{"formula": "Ga2Al5As5Sb2", "sg": "R3m", "xc": "PET-OMAD-S (machine-learned potential)", "volume [Å³/atom]": 24.4}
{"formula": "Hf2N2S", "sg": "P-3m1", "xc": "PBEsol", "static dielectric constant": 22.6}
{"formula": "InGaAsSb", "sg": "R3m", "xc": "PBEsol", "formation energy [eV per atom]": -0.08}
{"formula": "InGaP2", "sg": "P3m1", "case": "P3m1 order with 25% unlike pairs", "xc": "r2SCAN", "calculated E_gap [eV]": 1.14, "experiment": "InGaP2 (alloy, F-43m): band gap 1.9 eV (295 K)"}
{"formula": "alpha-Al2O3", "sg": "R-3c", "case": "-1.2% biaxial strain in the (0001) plane", "xc": "MACE-MPA-0 (machine-learned potential)", "strain energy per atom [meV/atom]": 4.391, "mean biaxial stress (tension positive) [GPa]": -6.854}
{"formula": "DyBi2O4F", "sg": "P4/mmm", "xc": "PBE", "total magnetic moment per atom [μ_B/atom]": 0.63}
{"formula": "zinc-blende TaC", "xc": "PBEsol", "average DOS within approximately ±0.2 eV of the Fermi level [states/eV per atom]": 0.362, "average v_F [10⁵ m/s]": 6.925}
{"formula": "Rb4TiPtBr12", "sg": "P-3m1", "xc": "PET-MAD-S 1.6+D3(BJ) (machine-learned potential)", "elastic tensor component C44 [GPa]": 2.33, "Hill-averaged Poisson ratio": 0.315}
{"formula": "YLuAl2O6", "sg": "P-3m1", "xc": "PBEsol", "volume [Å³/atom]": 11.5}
{"formula": "TiPdSi2", "sg": "Pmc21", "case": "-3.6% uniaxial strain along [001]", "xc": "PBE", "volume [Å³/atom]": 14.8}
{"formula": "rock-salt SiC", "sg": "Fm-3m", "xc": "PBEsol", "formation energy [eV per atom]": 0.39, "experiment": "SiC (cubic, beta, F-43m): formation enthalpy -65.3 kJ/mol, or -0.338 eV/atom (298.15 K)"}
{"formula": "SiPbN2F2", "sg": "Cmmm", "case": "at 7.5 GPa", "xc": "PBE", "volume [Å³/atom]": 12.3}
{"formula": "Mn4SiGe3", "sg": "R3", "case": "-3% biaxial strain in the (11-20) plane", "xc": "PET-OMat-S (machine-learned potential)", "volume [Å³/atom]": 12.6}
{"formula": "TaNbCN", "sg": "P3m1", "xc": "PBE", "average DOS within approximately ±0.2 eV of the Fermi level [states/eV per atom]": 0.622, "average v_F [10⁵ m/s]": 3.235}
{"formula": "Ni2AgCu3", "sg": "Pm", "xc": "r²SCAN+rVV10", "remark": "doubtful: it includes the strain energy of another functional's geometry", "formation energy [eV per atom]": 0.13}
{"formula": "TiMoN2", "sg": "P-3m1", "case": "on the lattice of ZrMoN2", "xc": "RPBE", "remark": "doubtful", "average DOS within approximately ±0.2 eV of the Fermi level [states/eV per atom]": 0.367}
{"formula": "TaZrSe4", "sg": "P2/m", "xc": "PBE+D3(BJ)", "volume [Å³/atom]": 22.4}
{"formula": "sphalerite (ZnS)", "case": "+1.5% biaxial strain in the (001) plane", "xc": "PBE", "volume [Å³/atom]": 20.3, "experiment": "unstrained ZnS (F-43m): volume 19.84 Å³/atom (diffraction)"}
{"formula": "LiAuS", "sg": "Fddd", "case": "+1% biaxial strain in the (100) plane", "xc": "HSE06@PBE", "calculated E_gap [eV]": 2.14}
{"formula": "cubic PbTiO3", "sg": "Pm-3m", "case": "at 4 GPa", "xc": "PBEsol", "remark": "doubtful", "m_e* [mₑ]": 0.63}
{"formula": "YLu2ScO6", "sg": "R3", "xc": "r2SCAN", "m_e* [mₑ]": 0.54}
{"formula": "HfTiGe2", "sg": "Pmma", "case": "+3% biaxial strain in the (001) plane, other dimensions held", "xc": "PET-OMAD-S (machine-learned potential)", "strain energy per atom [meV/atom]": 29.74, "mean biaxial stress (tension positive) [GPa]": 8.591}
{"formula": "GeSi2Sb4", "sg": "P21/m", "xc": "PBE", "average DOS within approximately ±0.4 eV of the Fermi level [states/eV per atom]": 0.344}
{"formula": "IrCu2Al3", "sg": "Fmm2", "case": "at 3 GPa", "xc": "r2SCAN", "unit cell dimension a [angstrom]": 4.585, "unit-cell parameter b [angstrom]": 8.256, "length of lattice vector c [angstrom]": 8.521, "D_calc [g/cm³]": 8.242, "nearest-neighbor distance averaged over all atoms [angstrom]": 2.404, "min. Cu–1NN distance [angstrom]": 2.292}